Simulation summary

formula	space group	system	observed	theory	result
MoIr2Co	Cmcm	+0.75% biaxial strain in the (001) plane	-	r²SCAN	density of states within about 0.2 eV of the Fermi level 0.862 states/eV per atom; energy relative to the unstrained cell 2.839 meV/atom; mean in-plane stress, positive in tension 4.553 GPa
hexagonal Ni7Sn	No. 187	-2.4% isotropic strain within the (0001) plane	-	GGA-PBEsol	net magnetic moment 0.26 μB/atom
tetragonal WIrNi2	No. 139	-	-	r²SCAN	density 16.13 g/cm³; mean distance to the nearest neighbour 2.604 Å; lattice constant a 3.683 Å; lattice constant c 7.487 Å; mean distance from the Ir site to its 12 nearest neighbours 2.619 Å
tetragonal CZTS	No. 121	+2.25% [110] uniaxial strain	-	LDA	energy relative to the unstrained cell 2.675 meV/atom; uniaxial stress, positive in tension 1.983 GPa
Zr6CO2	P-31m	on the lattice of Ti6CO2	-	r²SCAN	calculated band gap 0.00 eV
tetragonal LaMnPtGe2	No. 119	-1% isotropic strain within the (001) plane	-	HSE	density of states within about 0.4 eV of the Fermi level 0.251 states/eV per atom; largest spin moment on one atom 4.147 μB
monoclinic MnGeBr4	No. 12	in the MnGeCl4 lattice	-	r²SCAN+rVV10	bulk modulus 54 GPa
tellurite (tellurium dioxide)	-	-0.8% [001] uniaxial strain	unstrained TeO2 (Pbca): volume 15.36 Å³/atom (diffraction)	PET-OMat-S+D3(BJ) (machine-learned potential)	volume 15.1 Å³/atom